Computed values

TaTiSi (I4/mmm) was studied in PET-OMat-S (machine-learned potential), where its frequency of the lowest Γ-point optical mode (negative values denote imaginary frequencies) equals 98.25 1/cm. Within DFT (r2SCAN), LaScPt2Ga2 (P-3m1) is found to have an average volume per atom of 20 Å³/atom. WRh₄ (I4/mmm) was studied in DFT (PBEsol), where its theoretical band gap equals 0.0 eV. Hg₂As₃P (Pc) was studied in DFT (PBEsol), where its average volume per atom equals 26 Å³/atom. Rb2AuCuSe2 (C2/m) was studied in r2SCAN+D3(BJ)-ATM, where its average volume per atom equals 33 Å³/atom. Within DFT (PBEsol), Mo6PtGa (Pm-3) is found to have a formation enthalpy of -0.2 eV/atom. Within DD-r2SCANH, Al₃PSb₂ (Imm2) (+4.5% biaxial strain in the (001) plane, other dimensions held) is found to have a theoretical band gap of 1.6 eV. CaMnCoP₂ (I-4m2) was studied in DFT (r2SCAN) (remark: without LO-TO splitting), where its highest optical phonon frequency at Γ equals 430 1/cm. TaMn (Pm-3m) was studied in PET-OMat-S (machine-learned potential) (remark: without LO-TO splitting), where its highest optical phonon frequency at Γ equals 216 1/cm. Within DFT (r2SCAN), InGaAl₂AsPSb₂ (P1) is found to have a reciprocal of the direction-averaged inverse hole effective mass of 0.184 mₑ, a highest zone-center phonon frequency of the computed cell of 369.1 1/cm and an alloy formation enthalpy from the P2 parent compounds InGaAl₂P₂Sb₂ and InGaAl₂As₂Sb₂ of 0.920 meV per atom. Within DFT (r2SCAN), FeNi3 (I4/mmm) is found to have a total magnetic moment per atom of 1.3 μB per atom. Experiment gives FeNi3 (Pm-3m) a saturation moment per atom of 1.183 μB (magnetic induction). ScInAlN₃ (P3m1) was studied in MS-B86bl, where its CBM effective mass equals 0.54 mₑ.